A15 V3Ge in Pm-3n was studied in PBEsol, at 300 K with vibrations, where its volume at 300 K with vibrations by PBEsol equals 13.12 Å³ per atom. Experimentally, it has a volume of 13.69 Å³/atom (diffraction).
Within PBEsol, at 300 K with vibrations, MgCo in Fd-3m, no. 227 is found to have a volume at 300 K with vibrations by PBEsol of 14.88 Å³ per atom. In the lab, it shows a volume of 15.57 Å³/atom (diffraction).